DFT results

orthorhombic KCN (Pmmn, #59) was studied in DFT-LDA (remark: without LO-TO splitting), where its highest phonon wavenumber at q = 0 (without LO–TO splitting) equals 2129 1/cm.

Within MACE-MPA-0 (machine-learned potential), Mg₃Mn₂HgS₆ (P3m1, #156) (remark: not the ground state; without LO-TO splitting) is found to have a highest phonon wavenumber at q = 0 (without LO–TO splitting) of 342 1/cm.

TaNiSi (F-43m, #216) (at a pressure of 15 GPa) was studied in MACE-MPA-0 (machine-learned potential) (remark: without LO-TO splitting), where its highest phonon wavenumber at q = 0 (without LO–TO splitting) equals 349 1/cm.

Sc₆SiGeC₂ (Fm-3m, #225) ((001) in-plane biaxial strain of -0.8%) was studied in DFT (r2SCAN) (remark: without LO-TO splitting), where its highest phonon wavenumber at q = 0 (without LO–TO splitting) equals 604 1/cm.

Within DFT (PBEsol), MnIr₅ (Cmmm, #65) (remark: without LO-TO splitting) is found to have a highest phonon wavenumber at q = 0 (without LO–TO splitting) of 237 1/cm.

Within PET-OMAD-S+D3(BJ) (machine-learned potential), HgTe (F-43m, #216) (under uniaxial strain of -1% in the [111] direction) (remark: without LO-TO splitting) is found to have a highest phonon wavenumber at q = 0 (without LO–TO splitting) of 122 1/cm. Experiment gives HgTe (zinc blende, F-43m) a highest zone-centre phonon of 116 cm⁻¹ (film, 1.5 K, resonant Raman scattering).

Within DFT-LDA, CuAuSn (I4/mmm) (remark: without LO-TO splitting) is found to have a highest phonon wavenumber at q = 0 (without LO–TO splitting) of 209 1/cm.

Al₃As₂Sb (P3m1, #156) ((0001) in-plane biaxial strain of -1%) was studied in DFT (PBEsol) (remark: without LO-TO splitting), where its highest phonon wavenumber at q = 0 (without LO–TO splitting) equals 372 1/cm.

Within SevenNet-0 (machine-learned potential), HfAu₅Al (P4/mmm, #123) (remark: doubtful: it relaxed to a cell whose proportions differ from the given one's by over 8%; without LO-TO splitting) is found to have a highest phonon wavenumber at q = 0 (without LO–TO splitting) of 209 1/cm.

Ti2Rh (I4/mmm) (-3.6% biaxial strain in the (001) plane, other dimensions held) was studied in DFT (PBEsol) (remark: without LO-TO splitting), where its highest phonon wavenumber at q = 0 (without LO–TO splitting) equals 373 1/cm.

Within DFT (PBEsol), Yb₆LuScO₂ (Fm-3m, #225) (remark: without LO-TO splitting) is found to have a highest phonon wavenumber at q = 0 (without LO–TO splitting) of 238 1/cm.

HfAuAl (F-43m, #216) was studied in PET-OMAD-S (machine-learned potential) (remark: without LO-TO splitting), where its highest phonon wavenumber at q = 0 (without LO–TO splitting) equals 262 1/cm.

AgCuSb₂S₄ (I-42m, #121) was studied in DFT (PBEsol) (remark: without LO-TO splitting), where its highest phonon wavenumber at q = 0 (without LO–TO splitting) equals 247 1/cm.

ScPdF₆ (P-1, #2) was studied in PET-OMat-S (machine-learned potential) (remark: without LO-TO splitting), where its highest phonon wavenumber at q = 0 (without LO–TO splitting) equals 589 1/cm.

Within PET-OMAD-S (machine-learned potential), rock-salt ZrC (Fm-3m, #225) (remark: without LO-TO splitting) is found to have a highest phonon wavenumber at q = 0 (without LO–TO splitting) of 399 1/cm. In experiments on it, the zone-centre TO phonon is 13 THz, or 434 cm⁻¹ (zone-centre optical mode, TO and LO not distinguished).

Within DFT (PBEsol), TiCr₂Mn (F-43m, #216) (remark: without LO-TO splitting) is found to have a highest phonon wavenumber at q = 0 (without LO–TO splitting) of 327 1/cm.

Within DFT (PBEsol), BeZn₄Te₅ (I-4m2, #119) (remark: without LO-TO splitting) is found to have a highest phonon wavenumber at q = 0 (without LO–TO splitting) of 457 1/cm.

Mg₂Hg₄Se₅S (Cm, #8) ((100) biaxial strain, ε∥ = +1.5%, ε⊥ = 0) was studied in hybrid DFT (HSE06) (remark: without LO-TO splitting), where its highest phonon wavenumber at q = 0 (without LO–TO splitting) equals 314 1/cm.

Ti3Pt (Pm-3n) (+2% biaxial strain in the (111) plane, other dimensions held) was studied in hybrid DFT (HSE06) (remark: without LO-TO splitting), where its highest phonon wavenumber at q = 0 (without LO–TO splitting) equals 293 1/cm.

Mg2Cd2STe3 (Pmm2) was studied in DFT (PBEsol) (remark: without LO-TO splitting), where its highest phonon wavenumber at q = 0 (without LO–TO splitting) equals 329 1/cm.

Within SevenNet-0 (machine-learned potential), Ag₄CuGaAs (P4/mmm, #123) (remark: doubtful: it relaxed to a cell whose proportions differ from the given one's by over 8%; without LO-TO splitting) is found to have a highest phonon wavenumber at q = 0 (without LO–TO splitting) of 158 1/cm.

Within hybrid DFT (HSE06), Li₂BaSrSb₂ (P-3m1, #164) (in the unit cell of Li₂BaCaSb₂) (remark: without LO-TO splitting) is found to have a highest phonon wavenumber at q = 0 (without LO–TO splitting) of 364 1/cm.

CdBeSSe (P3m1) was studied in PET-OMat-S (machine-learned potential) (remark: without LO-TO splitting), where its highest phonon wavenumber at q = 0 (without LO–TO splitting) equals 592 1/cm.

Ta₂AlC MAX phase (P6₃/mmc, #194) ((11-20) biaxial strain, ε∥ = -3%, ε⊥ = 0) was studied in DFT (r2SCAN) (remark: without LO-TO splitting), where its highest phonon wavenumber at q = 0 (without LO–TO splitting) equals 724 1/cm.

GeSe₂ (P4₁2₁2, #92) was studied in PET-MAD-S 1.6 (machine-learned potential) (remark: without LO-TO splitting), where its highest phonon wavenumber at q = 0 (without LO–TO splitting) equals 302 1/cm.

CsLiZnF₆ (P312, #149) (+3% [11-20]/[1-100] shear strain) was studied in DFT (PBEsol) (remark: without LO-TO splitting), where its highest phonon wavenumber at q = 0 (without LO–TO splitting) equals 470 1/cm.

TaVWRu (P4mm, #99) was studied in hybrid DFT (HSE06) (remark: without LO-TO splitting), where its highest phonon wavenumber at q = 0 (without LO–TO splitting) equals 324 1/cm.

HfSeTe (P3m1) (at 3 GPa) was studied in rVV10 (remark: without LO-TO splitting), where its highest phonon wavenumber at q = 0 (without LO–TO splitting) equals 202 1/cm.

Within DFT (PBEsol), Zr₂PdAl₃ (R-3m, #166) (under uniaxial strain of +3% in the [1-100] direction) (remark: without LO-TO splitting) is found to have a highest phonon wavenumber at q = 0 (without LO–TO splitting) of 436 1/cm.

AsNS₂F₆ (C2/m, #12) (at a pressure of 1.5 GPa) was studied in HSE06+D3(BJ) (remark: without LO-TO splitting), where its highest phonon wavenumber at q = 0 (without LO–TO splitting) equals 1580 1/cm.

Ti3Mn2Fe (P4/mmm) (+1.5% biaxial strain in the (001) plane) was studied in DFT (r2SCAN) (remark: doubtful; without LO-TO splitting), where its highest phonon wavenumber at q = 0 (without LO–TO splitting) equals 265 1/cm.

Ca₂IrPtN₂ (Pmmm, #47) was studied in DFT (PBEsol) (remark: without LO-TO splitting), where its highest phonon wavenumber at q = 0 (without LO–TO splitting) equals 924 1/cm.